Computed values

GFN1-xTB (tight binding) gives hexagonal S2 W1 (space group P63/mmc) (-3% (0001) biaxial strain) a volume per atom of 16.2 Å³/atom. In the lab, unstrained S2 W1 (P63/mmc) shows a volume of 17.68 Å³/atom (diffraction).
MACE-MPA-0 (machine-learned potential) gives tetragonal In1 N4 Sc2 Y1 (space group I-4m2) a volume per atom of 12.7 Å³/atom.
DFT (PBE) predicts that ε-Fe2N-type W2C has a volume per atom of 12.6 Å³/atom.
EAM (force field) gives tetragonal Fe3 Ni2 (space group I4/mmm) (remark: doubtful: it relaxed to a cell whose proportions differ from the given one's by over 8%) a volume per atom of 11.6 Å³/atom.